Simulation summary

With PBEsol, we obtain for a free-standing 2D crystal of MoSSe (uniaxial strain of +1% in the sheet plane, transverse to the shortest primitive vector) (remark: doubtful) a conduction band minimum below the vacuum level of 4.42 eV. With LDA, we obtain for Ni3Cu3Sn2 in R3m, No. 160 (remark: doubtful: it includes the strain energy of another functional's geometry) a ΔEf of -0.07 eV/atom. Calculations on Li2HgI4 in P-42m with PBE yield a volume of 38.5 Å3/atom. Calculations on ZnTe in P6_3mc, No. 186 with HSE06@PBE yield a theoretical minimum direct band gap of 2.213 eV. Experimentally, ZnTe (zincblende, F-43m) has a band gap of 2.3 eV. Calculations on ZrCrN2 in P-3m1 with LDA (VWN) (remark: not the ground state) yield a net magnetization of 0.55 μ_B/atom. Calculations on AlB2-type YB2 (under uniaxial strain of -0.75% in the [1-100] direction) with PBEsol yield a mean transverse strain ε_trans of 0.111 %. Calculations on ordered Zr0.5Ti0.5Si0.5Ge0.5 in Pmm2, No. 25 (under uniaxial strain of +3% in the [100] direction) with PBE yield a DOS near EF (about ±0.2 eV) of 0.543 states/eV per atom and an average Fermi velocity of 3.681 10⁵ m/s. Calculations on Pb3GeSe4 in P4/mmm, No. 123 with SevenNet-0 (machine-learned potential) yield a lowest q = 0 optical phonon frequency ν_opt (minus sign if imaginary) of -124.0 1/cm. Calculations on HfGeO4 in P-4m2, No. 115 with rev-vdW-DF2 (remark: doubtful) yield an orientationally averaged effective hole mass (harmonic average) of 1.621 mₑ. With PBE, we obtain for hexagonal close-packed Re a volume of 14.9 Å3/atom. Experimentally, it has a volume of 14.71 Å³/atom (diffraction). Calculations on a free-standing 2D crystal of BiSbTe3 with PBE yield an ionization potential of 5.19 eV. Calculations on ordered Si0.5Sn0.5 in P3m1, No. 156 with PBE yield a density ρ of 4.368 g/cm³, an average distance from each atom to its closest neighbor of 2.559 angstrom, an a-axis lattice constant of 4.287 angstrom, a c lattice constant of 14.03 angstrom and a Sn-site bond length averaged over the 4 nearest neighbours of 2.660 angstrom. Calculations on NaSi in C2/c (+0.8% biaxial strain in the (001) plane) with PBE yield an orientationally averaged effective hole mass (harmonic average) of 0.666 mₑ. Calculations on Sr2NiGaF9 in P2_1, No. 4 with PBE+U yield a volume of 14.0 Å3/atom. With SevenNet-0 (machine-learned potential), we obtain for LuYIn4Ga2 in Pmm2 (+3% biaxial strain in the (001) plane) a ΔE vs. the undeformed cell of 3.955 meV atom⁻¹ and an average in-plane normal stress (+ tensile, − compressive) of 0.964 GPa. Calculations on SnTiO2S in P4/mmm, No. 123 with SevenNet-0 (machine-learned potential) yield a ΔEf of -1.69 eV/atom. With MACE-MPA-0 (machine-learned potential), we obtain for Ba3HfTi2O9 in P4mm, No. 99 (remark: without LO-TO splitting) an ω_max(Γ) of 744 1/cm. With PET-OMAD-S (machine-learned potential), we obtain for Ga3P2As in P-4m2 (+2.25% uniaxial strain along [100]) a ΔE vs. the undeformed cell of 3.602 meV atom⁻¹ and a uniaxial tensile stress (negative in compression) of 2.408 GPa. Calculations on ordered Sn0.5Ge0.5 in C2/m, No. 12 with PBEsol yield a volume of 22.6 Å3/atom. With PBEsol, we obtain for YbAu2In in Fm-3m (+1.5% biaxial strain in the (111) plane) (remark: doubtful) an a-axis lattice constant of 6.871 angstrom, an average distance from each atom to its closest neighbor of 2.914 angstrom, a shortest Au–X distance (X in the first shell) of 2.904 angstrom, a maximum distance from Au to its first-shell neighbors of 2.999 angstrom and a strain along the (111) plane normal of -1.119 %. Experiment gives unstrained YbAu2In (Fm-3m) a = 6.86 Å. Calculations on Sc2Al3BN6 in Cm with PET-MAD-S 1.6 (machine-learned potential) yield a volume of 10.8 Å3/atom. Calculations on cubic CaF2 with PBE0@PBE yield a theoretical minimum direct band gap of 10.27 eV. In the lab, it shows a smallest direct gap of 12.1 eV (far-UV reflectance). With RPBE, we obtain for HfZrAlN3 in P3m1, No. 156 a DOS near EF (about ±0.2 eV) of 0.162 states/eV per atom. With r²SCAN+rVV10, we obtain for ordered Sn0.5Ge0.5S0.5Te0.5 in R3m, No. 160 (+3.38% [1-100]/[0001] shear strain) an electron band mass of 0.17 mₑ.